Calculated properties

Calculations on NiAs-type magnesium telluride (#194) with DFT (r2SCAN) yield an average volume per atom of 26 Å3/atom. As measured, MgTe (P63mc) has a volume of 33.00 Å³/atom (diffraction).

With DFT (r2SCAN), we obtain for ZnCuTi2Ge2 (#31) a bulk modulus K of 135 GPa.

With DFT (r2SCAN), we obtain for SnYI5 (#12) a density of 4.40 g/cm3, a formation energy ΔEcp relative to the most competing phases of 2 meV atom⁻¹ and an E_coh of 3.12 eV atom⁻¹.

Calculations on AlZnMgAgO4 (#7) with DFT (r2SCAN) yield an average volume per atom of 12 Å3/atom.

Calculations on an interstitial H atom (H_i) in InNiSc (#51) with DFT (r2SCAN) yield a Δμ_tot of the cell upon incorporation of a single H atom of 0.00 μB.

Calculations on a (001) slab of GaZnMgS3Cl (#11) with DFT (r2SCAN) yield an ionisation energy of 7.0 eV.

Calculations on In2AuAgTe4 (#121) with r2SCAN+rVV10 yield a density of 6.54 g/cm3, a formation energy ΔEcp relative to the most competing phases of 29 meV atom⁻¹, an E_coh of 3.04 eV atom⁻¹ and a Fermi-level density of states of 0.00 per eV per atom.

With r2SCAN+U, we obtain for Na2PdTiO4 (I4/mmm) (remark: the magnetic order is undecided) a maximum local magnetic moment of 0.08 μB, a μ_0M_s of 0.03 T, a magnitude of the spin polarization at the Fermi level of 63 % and a min(E_non-FM) − EFM of 2.6 meV per magnetic atom.